Computed values

The (001) facet of monoclinic NaBiO$_{2}$ [#15] (slab thickness = 4.8 Å) was studied in DFT (PBEsol), where its ionisation energy equals 4.82 eV.
Within DFT (PBEsol), the (11-20) surface of wurtzite InN [P63mc] (5.3 Å film) is found to have a mean nearest-neighbour (NN) spacing of 2.092 angstrom, a distance between the top and bottom atomic planes of the slab of 3.641 angstrom and a minimum nearest-neighbour distance of 2.066 angstrom.
Within optB88-vdW, a sheet of hexagonal CdH$_{2}$O$_{2}$ (4-layer-thick film) is found to have an ionisation energy of 4.50 eV.
Within DFT (PBEsol), the (11$\bar{2}$0) facet of rhombohedral InBP$_{2}$ [#160] (slab thickness = 5.4 Å) is found to have an electron affinity χ of 4.10 eV.
Within PET-OMat-S (machine-learned potential), monoclinic Al$_{4}$As$_{2}$PSb [#8] is found to have a B$_{0}$ of 64 GPa.
The (001) surface of LiNiO2 [I41/amd] (8.3 Å film) was studied in DFT (PBE), where its workfunction equals 4.90 eV.
The (100) surface of Al4N3F3 [C2] (16.2 Å film) was studied in DFT (PBEsol), where its specific surface energy equals 1.86 J/m².
Within rigid-ion Morse (force field), orthorhombic SnGeSi$_{6}$O$_{16}$ [#69] is found to have a Hill-averaged shear modulus G$_{H}$ of 138.4 GPa, a Hill-averaged Young's modulus of 358.8 GPa, a maximum zone-centre vibrational frequency of the computational cell of 1013 1/cm and a ΔH$_{mix}$ relative to GeSi$_{3}$O$_{8}$ (Pmmm) and SnSi$_{3}$O$_{8}$ (Pmmm) of -0.216 meV atom⁻¹.
Within DFT (PBE), the neutral Ba self-interstitial in orthorhombic BaPbHf$_{2}$O$_{6}$ [#25] (pure-element reservoirs, 30-atom supercell) is found to have an E$_{f}$ of 2.28 eV.
orthorhombic LiAuO [#67] was studied in DFT (PBEsol), where its lattice parameter a equals 6.316 angstrom, its b equals 6.600 angstrom and its cell parameter along the c axis equals 4.158 angstrom.
In the lab, MoO3 (Pnma) shows a volume of 12.69 Å³/atom (diffraction). alpha-molybdenum(VI) oxide [#62] was studied in rev-vdW-DF2, where its average volume per atom equals 12.8 Å³ per atom.
Within PET-OMAD-S (machine-learned potential), cubic AlVRe$_{2}$ [#216] is found to have a B$_{0}$ of 257 GPa.